Calculated properties

CaAuAl [P4/nmm] was studied in PBEsol (remark: without LO-TO splitting), where its highest zone-center phonon frequency equals 282 cm-1.
Mn2FeSn [F-43m] was studied in r2SCAN+rVV10, where its net magnetic moment equals 2.3 μB/atom. Experiment gives Mn2FeSn (alloy, P63/mmc) a saturation moment per atom of 1.045 μB (5 K, neutron powder diffraction).
Within LDA, Pt(Ni) in Ni2As [Fm-3m] (1 in 16) is found to have a density of states within about 0.4 eV of the Fermi level of 0.794 states/eV per atom.
Within r2SCAN, neutral V(C) (site 1 of 3) in a sheet of CuB2C8N8 (19-atom cell) (remark: doubtful) is found to have an ionization energy of 7.9 eV.